formula	symmetry	system	theory	remark	result	expt.
WRhCo2	P4/mmm	-	DFT (PBE)	-	V/N 13 Å3/atom	-
iron dibromide (FeBr2)	-	free-standing 2D crystal, biaxially strained in plane by +1%	r2SCAN meta-GGA	-	E_vac − E_F 5.3 eV	-
MoRuSi	F-43m, #216	-	DFT (PBEsol)	doubtful	density of states within about 0.2 eV of the Fermi energy 0.130 states/eV per atom	-
TiV2W3N6	Imm2, #44	-	DFT (PBE)	-	V/N 10 Å3/atom	-
Ni2AuAg	Pmm2, #25	-	DFT (PBE)	-	density of states within about 0.2 eV of the Fermi energy 1.161 states/eV per atom; ⟨v_F⟩ 2.448 10⁵ m/s; degree of spin polarisation around E_F -65.04 %; maximum local spin moment 0.437 Bohr magnetons	-
CsCl-type CoFe	-	-	r2SCAN+rVV10	-	bulk modulus B_0 203 GPa	bulk modulus 188 GPa (300 K)
SnSSe	Cm, #8	biaxially strained by +1.2% in the (100) plane	PBE+D3(BJ)	-	calculated minimum direct band gap 0.764 eV	-
YGa2	P6/mmm, #191	uniaxial ε_[0001] = +3%, ε_⊥ = 0	r2SCAN meta-GGA	doubtful: two programs disagree under PBEsol	smallest first-neighbour distance of gallium 2.409 Å; longest Ga bond length in the first coordination shell 2.409 Å	-
ordered SnS0.5Se0.5	R-3m, #166	biaxially strained by -2% in the (10-10) plane	DFT-LDA	-	E_strained − E_unstrained 5.418 meV/atom; direction-averaged in-plane stress σ_ip (positive for tension) -1.794 GPa	-
SiPSe3	P21/c, #14	-	DFT (PBE)	-	hole conductivity effective mass (directional harmonic mean) 1.485 mₑ	-
HfWO5	Pmn21	-	DFT-LDA	-	longest W bond length in the first coordination shell 2.086 Å	-
W4S5Se3	Cm	+0.5% uniaxial strain along [001]	PET-MAD-S 1.6+D3(BJ) (machine-learned potential)	-	V/N 19 Å3/atom	-
WMoS2Se2	P-6m2	-0.5% biaxial strain in the (0001) plane	HSE06@PBE	-	calculated bandgap 1.3 eV	WMoS2Se2 (alloy, P63/mmc): optical gap 1.74 eV (nanostructure, UV-Vis absorbance)
Au2SiCO	Amm2, #38	-	DFT (PBEsol)	-	V/N 14 Å3/atom	-
PbCd3S4	R3m, #160	-	DFT-LDA	-	hole conductivity effective mass (directional harmonic mean) 0.950 mₑ	-
Cu4OS	P-43m, #215	+1% axial strain in the [111] direction	DFT (PBEsol)	-	E_strained − E_unstrained 0.000 meV/atom; uniaxial tensile stress (negative in compression) -0.044 GPa	-